Simulation summary

GFN1-xTB (tight binding) run on ordered Hf₀.₂₅Ti₀.₇₅O₂ in P2/m, -1% (001) biaxial strain finished: hole conductivity effective mass (directional harmonic mean) = 0.817 m_0, strain energy = 1.432 meV/atom, half-trace of the in-plane stress tensor (compression negative) = -2.316 GPa
DFT-LDA run on vanadium oxytrifluoride in P2₁/c, (010) in-plane biaxial strain of +1.5%, no out-of-plane cell relaxation finished: hole conductivity effective mass (directional harmonic mean) = 6.401 m_0
SCAN run on Mg2SSe in Cm finished: hole conductivity effective mass (directional harmonic mean) = 0.776 m_0
GGA-PBEsol run on WZ indium phosphide finished: hole conductivity effective mass (directional harmonic mean) = 0.145 m_0 [experimental value: InP (P63mc): hole mass = 0.81 m_e (nanostructure, along c, magneto-photoluminescence up to 29 T)]